We ran GLLB-SC on the (11-20) surface of GaAl2P3 (P3m1) (3.9 Å film) and found that its calculated energy band gap is 3.66 eV.

As measured, bulk TiSi2 (face-centred orthorhombic, Fddd) has a band gap of 0 eV (a metal, no gap). We ran AM05 on the (010) C54-TiSi2 surface (8.3 Å film) and found that its calculated energy band gap is 0.00 eV.

We ran GLLB-SC on SiGe2N4 (P21/m) and found that its calculated energy band gap is 4.70 eV.

We ran SCAN on Na2TeO3 (P-3) and found that its calculated energy band gap is 3.55 eV.

When In2GaAs3 (Cm) is calculated with HSE06 hybrid DFT, the calculated energy band gap is 0.56 eV.

When KNaPbN2 (P-4m2) is calculated with DFT (PBE), the calculated energy band gap is 0.00 eV.

We ran HSEsol on the (11-20) Ba2OS surface (R-3m) (6.2 Å film) and found that its calculated energy band gap is 2.47 eV.

When the (11-20) Cd2ZnTe3 surface (P3m1) (6.8 Å film) is calculated with HSE06@PBE, the calculated energy band gap is 2.20 eV.

We ran BLYP on the (100) HfTi2 surface (C2/m) (9.7 Å film) and found that its calculated energy band gap is 0.00 eV.

When Ga2AlP2Sb (P3m1) is calculated with DFT (PBEsol), the calculated energy band gap is 0.00 eV.

In the lab, bulk Ta2O5 (orthorhombic) shows a band gap of 4.1 eV. When the (001) surface of Ta2O5 (C2/m) (3.4 Å film) is calculated with DFT-LDA, the calculated energy band gap is 0.84 eV.

In experiments on bulk BaO (Fm-3m), the band gap is 3.9 eV. When the (110) surface of rock-salt BaO (Fm-3m) (9.9 Å film) is calculated with PBE+D4, the calculated energy band gap is 1.37 eV.

When Hf4Sn2SiGeO16 (P-4m2) is calculated with DFT (PBEsol), the calculated energy band gap is 3.19 eV.

In experiments on SnSSe (alloy, P-3m1), the band gap is 1.59 eV (nanostructure, diffuse reflectance). When a free-standing 2D crystal of Janus SnSSe (4 layers) is calculated with PBEsol+D3, the calculated energy band gap is 0.51 eV.

Experimentally, bulk EuO (Fm-3m) has a band gap of 1.12 eV. We ran HSEsol on the (001) surface of EuO (Fm-3m) (5.1 Å film) and found that its calculated energy band gap is 0.00 eV.

Experimentally, SnO (P4/nmm) has a band gap of 0.7 eV. We ran r2SCAN+D3(BJ) on α-SnO (remark: doubtful: so small a gap may close between the k-points) and found that its calculated energy band gap is 0.08 eV.